MgVO3 [R-3], spins ferromagnetic
functional: r2SCAN
remark: doubtful: differences from other cells or methods may come from unequal k-meshes, smearings or other settings
largest on-site spin moment: 0.829 μ_B

B2 RuAl
functional: r2SCAN
unit cell dimension a: 2.982 angstrom
density: 8.015 g/cm^3
average nearest-neighbor distance: 2.583 angstrom
measured: a = 2.992 Å (quoted from Fleischer et al.), density = 7.87 g/cm³ (CsCl type (B2), theoretical density)

tetragonal Zr₂WSi₂ [P4/mbm], biaxially strained by +2.4% in the (001) plane
functional: LAK
reflectivity R(λ = 589 nm): 49.79 %
extinction coefficient at 589 nm: 2.785
RI at 193 nm: 2.288
extinction coefficient at 193 nm: 2.231

tetragonal MgSn₅O₆ [P4mm]
functional: LDA
CBM effective mass: 0.39 m0

NiAgAl2 [Fm-3m]
functional: LDA
volume: 13 Å3/atom

tetragonal Cu₅Al₂ [I4/mmm], under 2.5 GPa
functional: HSE06
N(E) within ~0.2 eV of EF: 0.207 states/eV per atom

tetragonal Ir₃Al [I4/mcm]
functional: r2SCAN
volume: 14 Å3/atom

orthorhombic ordered MgS₀.₆Te₀.₄ [Immm]
functional: LDA
volume: 21 Å3/atom

rhombohedral PbSiC₃ [R3m], in the GeSiC₃ lattice
functional: rSCAN
N(E) within ~0.2 eV of EF: 0.168 states/eV per atom

tetragonal NbMo₇ [P4/mmm], under +3.6% shear between [100] and [001]
functional: PBEsol
N(E) within ~0.2 eV of EF: 0.544 states/eV per atom
energy difference ΔE with respect to the unstrained lattice: 6.527 meV per atom
shear stress τ: 3.725 GPa

monoclinic Y₂Cr₂C₃ [C2/m]
functional: HSE06
theoretical band-gap energy: 0.0 eV

monoclinic SrTaH₇ [P2₁/m], under 9 GPa
functional: HSEsol
theoretical band-gap energy: 1.8 eV